Zr2TaTe6 (space group C2/m)
functional: r²SCAN
formation energy per atom: -0.82 eV per atom

Fe3Zn (space group Cmmm)
functional: derived from the RPA on formation and cohesion (on r2SCAN's orbitals)
compound formation energy per zinc atom in the random phase approximation: -0.11 eV

Rh5AuGa4 (space group R-3m)
functional: r²SCAN
average volume per atom: 14.1 Å^3/atom

La2Zn2Cl (space group R-3m)
functional: r²SCAN
calculated VBM–CBM gap: 0.00 eV

(112)-oriented Pt5AgSi surface (space group P4/mmm)
functional: r²SCAN
E_surf: 1.53 J/m2

LaAg3Ni4O12 (space group Im-3)
functional: r²SCAN
magnetic moment per atom: 0.20 μ_B/atom

HfMoO4 (space group Cmmm)
functional: r2SCAN0
formation energy per atom: -2.92 eV per atom

FePt3 (space group P-6m2)
functional: r²SCAN
shear modulus of elasticity: 67 GPa
Young's modulus: 183 GPa

Li3FeIn2O6 (space group Fddd)
functional: HSE06
formation energy per atom: -1.80 eV per atom

NiGaSn (space group Pnma), double counting: fixed, bands: pbesol, kelvin: 600
functional: PBEsol+DMFT at 600 K with a fixed double counting
proportion of states on the magnetic ions at the poorer edge of the DMFT band gap, defined as 0 if the gap is absent or set by a broad band: 0.00 %

Hg3Ga2S6 (space group R3)
functional: r2SCAN+rVV10
calculated density: 5.89 g/cc
ΔE vs. competing phases: 64 meV/atom
crystal binding energy relative to isolated atoms: 2.89 eV per atom

MgGa2Se4 (space group I-4)
functional: HSE06
calculated smallest valence-to-conduction band separation at the same k-point: 2.97 eV
calculated Eg^SOC: 2.83 eV
observed: band gap 2.96 eV (defect chalcopyrite-like, tetragonal, powder, 300 K, UV-Vis-NIR diffuse reflectance)

CrGeO4 (space group I41md)
functional: r2SCAN+U
magnetic moment per atom: 0.33 μ_B/atom

CsHPO3F (caesium hydrogen monofluorophosphate) (space group P-1)
functional: r²SCAN
bulk modulus B: 17 GPa

cubic antiperovskite Mg3SbN
functional: r²SCAN
shear modulus of elasticity: 68 GPa
Young's modulus: 162 GPa

Ba2CdS3 (space group Pnma)
functional: HSE06
calculated VBM–CBM gap: 3.16 eV